Simulation summary

Calculations on LuGaB2O6 (R-3) with MVS yield an orientationally averaged effective hole mass (harmonic average) of 1.851 m_0.
With OFR2, we obtain for Sc3Sb2Te (P-3m1) a formation energy per atom of -1.14 eV per atom.
Calculations on FeGaO4 (I41md) with CHGNet 0.3.0 (machine-learned potential) yield a cell volume per atom of 10.4 A^3/atom.
Calculations on Y4As3Bi (Cmmm) (on the lattice of Y4Sb3Bi) with HSE yield a calculated band-gap energy of 0.00 eV.
With GGA-PBEsol, we obtain for CmPt2 (Fd-3m) (at 12 GPa) a calculated band-gap energy of 0.00 eV.
With HSE06+D3, we obtain for C12H10Cl2HgN2O4 (P-1) a me* of 4.82 m_0.
With r²SCAN, we obtain for SrCa3Hf4Sb8 (R-3m) (at 4 GPa) a cell volume per atom of 26.9 A^3/atom.
With r2SCAN-L, we obtain for TaNb2MoC4 (Cm) a DOS near EF (about ±0.2 eV) of 0.283 states/eV per atom.
With HSE, we obtain for NbVF6 (I4/mmm) (-1% biaxial strain in the (110) plane) a net spin moment of 0.00 Bohr magnetons per atom.
Calculations on Rh3NiGa2 (P-3m1) with MACE-MPA-0 (machine-learned potential) yield a lowest zone-center optical phonon frequency (negative if imaginary) of 112.3 cm-1.
With GGA-PBEsol, we obtain for ScTe (P63/mmc) a cell volume per atom of 24.2 A^3/atom. As measured, it has a volume of 24.71 Å³/atom (293 K, diffraction).
Calculations on rutile WO2 (P42/mnm) (at 3 GPa) with r²SCAN yield a volume strain εV of -0.927 %.
Calculations on Sc4PtCdAlGa (R3m) with MACE-MPA-0 (machine-learned potential) yield a formation energy per atom of -0.65 eV per atom.
With HSE, we obtain for La3Zn2Ga2 (C2/m) a formation energy per atom of -0.54 eV per atom.
With r²SCAN, we obtain for Ba3Nb2SnO9 (P-3m1) (+2% biaxial strain in the (10-10) plane, other dimensions held) a DOS near EF (about ±0.4 eV) of 0.303 states/eV per atom, an elastic strain energy of 12.76 meV atom⁻¹ and a mean in-plane normal stress in the tension-positive convention of 7.333 GPa.
Calculations on Nb3W2Mo3 (Immm) (-2% biaxial strain in the (001) plane) with GGA-PBEsol yield a DOS near EF (about ±0.2 eV) of 0.476 states/eV per atom, an elastic strain energy of 18.24 meV atom⁻¹ and a mean in-plane normal stress in the tension-positive convention of -9.437 GPa.
Calculations on Ge2Bi2Te5 (Cm) (+1.6% biaxial strain in the (100) plane, other dimensions held) with HSE yield a calculated band-gap energy of 0.43 eV.
With WC, we obtain for RbCrSe2 (R-3m) (on the lattice of CsCrSe2) a calculated band-gap energy of 0.85 eV.
With SCAN, we obtain for In3GaAs2Sb2 (Pmm2) (remark: doubtful: it includes the strain energy of another functional's geometry) a formation energy per atom of -0.21 eV per atom.
Calculations on HfTiRhCu3 (P4mm) with PBEsol+DMFT yield a maximum PM-phase persistent d-shell moment of 0.315 μB, a largest instantaneous d-shell magnetic moment of 1.653 μB and a quasiparticle mass enhancement of 1.249.
Calculations on C4H5NO4S (P-1) (-1% biaxial strain in the (100) plane) with GW (G0W0@r2SCAN) yield a calculated direct gap Eg,dir of 6.676 eV.
With MACE-MPA-0 (machine-learned potential), we obtain for K2ScRuO6 (Fm-3m) a longitudinal sound speed in the polycrystalline material of 7.199 km s⁻¹, an aggregate shear-wave velocity VS of 4.006 km s⁻¹ and a θD from the mean sound velocity of 563.2 K.
Calculations on Cd3SiO (Imma) (on the lattice of Ca3SiO) with GGA-PBEsol yield a DOS near EF (about ±0.2 eV) of 0.209 states/eV per atom.
Calculations on LaIrSbO6 (P312) with TM yield a cell volume per atom of 14.0 A^3/atom.
With r2SCAN+D3(BJ)-ATM, we obtain for C6H4F4Br2As2 (P-1) a cell volume per atom of 16.2 A^3/atom.
Calculations on MnNi5Ga4 (P4/mmm) with HSE (remark: doubtful) yield a formation energy per atom of -0.42 eV per atom.
Calculations on ZrSi3CGe3 (P3m1) with HSE (remark: doubtful: it includes the strain energy of another functional's geometry) yield a formation energy per atom of -0.02 eV per atom.
With optB88-vdW, we obtain for Nb2CSe2 (R-3m) (started as C2/m) a DOS near EF (about ±0.2 eV) of 0.231 states/eV per atom and an E − E(P-3m1) of 1.93 meV atom⁻¹.
Calculations on Ba2BiTaO6 (C2/m) (-1.5% biaxial strain in the (010) plane) with GLLB-SC yield a calculated band-gap energy of 4.29 eV. In the lab, Ba2BiTaO6 (R-3) shows a band gap of 3.2 eV (film, 40 nm, optical absorption).
With HSE, we obtain for TiAuB (P-3m1) a calculated band-gap energy of 0.00 eV.
With RPA@r2SCAN, we obtain for NiMoF6 (R-3) a formation energy per atom of -2.31 eV per atom.
Calculations on Li3In2 (R-3m) (+1% biaxial strain in the (0001) plane) with r²SCAN yield a cell volume per atom of 19.2 A^3/atom. As measured, unstrained Li3In2 (R-3m) has a volume of 19.18 Å³/atom (diffraction).